- BaTiN2 (P-6m2, hexagonal): PBEsol (remark: doubtful: it relaxed to a cell whose proportions differ from the given one's by over 8%) volume 18.0 Å³ per atom
- TaVSi4 (P2): PBE density of states within about 0.4 eV of the Fermi level 0.377 states/eV per atom
- L12 Pt3In: PBEsol density 18.26 g/cm³, mean distance to the nearest neighbour 2.823 Å, lattice constant a 3.993 Å, mean distance from the In site to its 12 nearest neighbours 2.823 Å [experiment: density = 18.33 g/cm³ (yixunite, given as specific gravity), a = 3.988 Å (diffraction)]
- In3GaSe3S (P3m1), -1% biaxial strain in the (0001) plane: r2SCAN+D3(BJ) lattice constant a 3.873 Å, lattice constant c 16.73 Å, density 5.220 g/cm³, mean distance to the nearest neighbour 2.559 Å, shortest distance from In to its first shell of neighbours 2.521 Å, longest distance from In to its first shell of neighbours 2.784 Å
- Sc2InAl3Cu3O12 (Cm, monoclinic): SevenNet-0 (machine-learned potential) lowest optical phonon at the zone centre (negative if imaginary) 53.56 cm⁻¹
- GeSiCSn (Pmm2): PBEsol formation energy 0.42 eV per atom
- Zn2ZrGeO6 (R3, rhombohedral): SevenNet-l3i5 (machine-learned potential) shear modulus (Hill average) 75.57 GPa, Young's modulus (Hill average) 198.6 GPa, elastic constant C11 314.9 GPa, elastic constant C12 151.9 GPa, elastic constant C13 116.6 GPa, elastic constant C33 229.7 GPa
- LaYGa2O6 (P4/mmm, tetragonal), at a pressure of 2 GPa: PBEsol lattice constant a 3.815 Å, lattice constant c 7.623 Å, density 6.933 g/cm³, mean distance to the nearest neighbour 2.056 Å, shortest distance from O to its first shell of neighbours 1.881 Å, longest distance from O to its first shell of neighbours 1.930 Å
- Sr2PbSnO6 (Fm-3m, cubic): PBEsol formation energy -1.98 eV per atom
- LuYO3 (P3m1, trigonal), -1% [11-20] uniaxial strain: PET-OMat-S (machine-learned potential) energy relative to the unstrained cell 0.169 meV/atom, uniaxial stress, positive in tension -0.363 GPa
- corundum-type Ga2O3, biaxially strained by -0.5% in the (11-20) plane: HSE06@PBE calculated smallest direct gap 4.206 eV [experiment: unstrained Ga2O3 (corundum, R-3c): smallest direct gap = 5.32 eV]
- Zn4SSe2Te (P3m1, trigonal), biaxially strained by +2.4% in the (0001) plane: r2SCAN hole mass (harmonic mean over directions) 0.324 m_e, energy relative to the unstrained cell 9.907 meV/atom, mean in-plane stress, positive in tension 2.743 GPa
- ZrSSe, 2D form, biaxially strained in plane by +3%: PBEsol (remark: doubtful) electron affinity 5.04 eV
- PbSb2O6 (R3, rhombohedral): PBE mean electron effective mass 2.03 electron masses
- ZrNbTi2Si4 (Pmm2): revTPSS density of states within about 0.2 eV of the Fermi level 0.590 states/eV per atom
- VN (P6_3mc, hexagonal), biaxially strained by +1% in the (0001) plane: optB88-vdW density of states at the Fermi level 0.533 states/eV per atom, mean Fermi velocity 2.193 10⁵ m/s, energy relative to the unstrained cell 1.703 meV/atom, mean in-plane stress, positive in tension 2.716 GPa